First-principles data

orthorhombic cesium strontium chloride [#62] by r2SCAN meta-GGA → volume 36 Å³/atom
Sr3MoO6 [#14], NM calculation by DFT (PBE) → volume 15 Å³/atom
Ta4RhB4 [C2/m] by DFT (PBE) → volume 12 Å³/atom
USb2O6 [C2/m] by r2SCAN+rVV10 → volume 15 Å³/atom; vs lab value: volume = 14.96 Å³/atom (diffraction)
CsFeO2 [#122] by r2SCAN meta-GGA → volume 18 Å³/atom
LiAl(CN2)2 [C2/c] by r2SCAN+rVV10 → volume 10 Å³/atom
SrCa(BH4)3F [#20] by r2SCAN meta-GGA → volume 10 Å³/atom
K2AuAs [#63] by DFT (PBE) → volume 31 Å³/atom
LaO(OH) (lanthanum oxide hydroxide) [#31] by r2SCAN+D4 → volume 13 Å³/atom
Hf3Ru2Si3 [#63] by DFT (PBE) → volume 16 Å³/atom
Ga2Si2Te5 [#216] by DFT (PBE) → volume 55 Å³/atom
Cs3AcBr6 [P21/c] by DFT (PBE) → volume 50 Å³/atom
HfZrIr [#139] by r2SCAN meta-GGA → volume 21 Å³/atom
PbO2 (lead(IV) oxide) [#189] by DFT (PBE) → volume 12 Å³/atom; vs lab value: PbO2 (P42/mnm): volume = 13.87 Å³/atom (diffraction)
EuAu2Si2 [I4/mmm] by r2SCAN meta-GGA → volume 19 Å³/atom; vs lab value: volume = 19.15 Å³/atom (diffraction)
LiAgAl2S4 [#31] by r2SCAN meta-GGA → volume 20 Å³/atom
Rh3Be4 [#12] by r2SCAN meta-GGA → volume 10 Å³/atom
LiAgBi2Se4 [#164] by r2SCAN+rVV10 → volume 24 Å³/atom
Mg2Cr5S7 [#1] by r2SCAN meta-GGA → volume 17 Å³/atom
CsAuCl4 [C2/c] by r2SCAN+rVV10 → volume 30 Å³/atom
Ni3SiSe [P21/m] by r2SCAN+rVV10 → volume 13 Å³/atom
Ag2InAlSe4 [#17] by r2SCAN+rVV10 → volume 26 Å³/atom
LiGaF4 [#143] by r2SCAN meta-GGA → volume 10 Å³/atom
LiTm2Mg2Re [#123] by r2SCAN meta-GGA → volume 22 Å³/atom